According to r2SCAN, the (13-1) surface of Ta3GaSi5 [C2] has a surface formation energy of 2.13 J/m^2. At the r2SCAN level, Zr3Pd5In [P4/nmm] shows a volume of 17.9 Å³ per atom. At the r2SCAN level, Nb2SnB3 [Immm] shows a formation energy of -0.63 eV atom⁻¹. At the r2SCAN level, Sm3IrIn5 [P321] shows an incompressibility of 69 GPa. According to r2SCAN, Mg4Co7Ge [Amm2] has a mass density of 5.96 g/cm3, a decomposition energy ΔE_d (compound minus competing phases) of 43 meV per atom, a cohesive energy E_c of 3.70 eV atom⁻¹ and a Fermi-level density of states of 0.63 per eV per atom. At the HSE06 level, Na7Pr16CuGeRu7O48 [P-1] (remark: 4f moments left out; the magnetic order is undecided) shows a largest site-resolved magnetic moment of 1.65 Bohr magnetons, a J_s of 0.02 T and a magnetic energy difference ΔE = E_other − E_FM (lowest-energy other order) of -4 meV per magnetic atom. According to the study of a defect (r²SCAN, against HSE06's band edges), an interstitial hydrogen atom (H_i) in LiMoO2 [P-1] has a formation energy of the defect with the Fermi level at mid-gap, under growth conditions that favour it of 2.53 eV. At the r2SCAN level, a (001)-oriented surface of CsPd2Rh2O8 [Cmcm] shows a surface formation energy of 0.22 J/m^2. According to r2SCAN, a (112)-oriented surface of TiCuGe [Pnma] has a surface formation energy of 1.67 J/m^2. At the HSE06 level, Sr3PdO4 [P2/m] shows a theoretical minimum direct energy gap of 2.16 eV and a bandgap calculated with spin–orbit coupling (SOC) of 1.86 eV. According to r2SCAN, CsCl-type LuIr has a magnetic moment per atom of 0.00 μB/atom. At the r²SCAN+rVV10 level, RhIn31Sb32 [Cm] shows a volume of 34.4 Å³ per atom. According to r2SCAN, a neutral Mn vacancy in L12 MnPt3 [Pm-3m] (Mn-rich) has a defect formation energy of 2.85 eV. At the an estimate of Ce³⁺'s light (r²SCAN+U ΔSCF and a learned potential's force constants, scaled to measurement) level, K2LiYH6 [Fm-3m] shows an estimated E_em (Ce³⁺, 5d→4f) of 1.82 eV. At the r2SCAN level, KNa2PO4 [I-42m] shows an incompressibility of 53 GPa. At the r²SCAN+rVV10 level, CsLa2Y2Te5 [P6_3/mmc] shows a magnetic moment per atom of 0.00 μB/atom. At the r2SCAN level, a (001)-oriented surface of Co4IrPt4 [I4/mmm] shows a ΔE_O* (r2SCAN) of 1.76 eV. At the r2SCAN level, a (100)-oriented surface of Fe2SiN3 [Cmc2_1] shows a surface formation energy of 2.12 J/m^2. According to r²SCAN+rVV10, Li2NbO3 [Immm] has a magnetic moment per atom of 0.00 μB/atom. According to r2SCAN, Sr2PdAu [Amm2] has a mass density of 7.01 g/cm3, a decomposition energy ΔE_d (compound minus competing phases) of -12 meV per atom, a cohesive energy E_c of 3.51 eV atom⁻¹ and a Fermi-level density of states of 0.40 per eV per atom. At the HSE06 level, Sr4Bi6O19 [I23] shows a formation energy of -1.39 eV atom⁻¹. At the r2SCAN level, ZrPt [P6_3/mmc] shows a formation energy of -0.99 eV atom⁻¹. In experiments on ZrPt (Cmcm), the formation enthalpy is -190 kJ/mol. At the r²SCAN+rVV10 level, a (010)-oriented surface of Ba4InO [Cmcm] shows a surface formation energy of 0.40 J/m^2. At the r²SCAN+U+rVV10 level, GdCuO3 [R-3c] shows a mass density of 8.30 g/cm3 and a decomposition energy ΔE_d (compound minus competing phases) of 71 meV per atom. According to r²SCAN+rVV10, Mg4Zn2As2Te3 [I-4m2] has a mass density of 4.18 g/cm3, a decomposition energy ΔE_d (compound minus competing phases) of 62 meV per atom and a cohesive energy E_c of 2.90 eV atom⁻¹. At the r2SCAN level, MnCoOsAl [F-43m] shows a theoretical VBM–CBM gap of 0.00 eV. According to r²SCAN+U, NiAl3V4O16 [P1] has a volume of 11.8 Å³ per atom. At the r2SCAN level, Ti2V2WCd3 [P4/mmm] shows a mass density of 8.66 g/cm3, a decomposition energy ΔE_d (compound minus competing phases) of 42 meV per atom, a cohesive energy E_c of 3.75 eV atom⁻¹ and a Fermi-level density of states of 0.71 per eV per atom. At the r2SCAN level, NaSc7Ta2C6Cl6 [C2/m] shows a mass density of 4.55 g/cm3, a cohesive energy E_c of 6.01 eV atom⁻¹ and a Fermi-level density of states of 0.131 per eV per atom. According to r²SCAN+U, K2NiO2 [I4/mmm] has a mass density of 2.85 g/cm3 and a decomposition energy ΔE_d (compound minus competing phases) of -27 meV per atom. According to r2SCAN, a (110)-oriented surface of SrInNb2O6 [Fm-3m] has an electron work function of 3.19 eV. At the r2SCAN level, La3SiN [Pm-3m] shows a magnetic moment per atom of 0.00 μB/atom.